Calculated properties

Tb5Fe2Si (space group I4/mcm) by PBE → formation energy -0.2 eV per atom
21R-silicon carbide, +0.5% strain applied along the [0001] axis by PBEsol → volume 10 Å³ per atom [expt.: unstrained SiC (P3m1): volume 10.33 Å³/atom (diffraction)]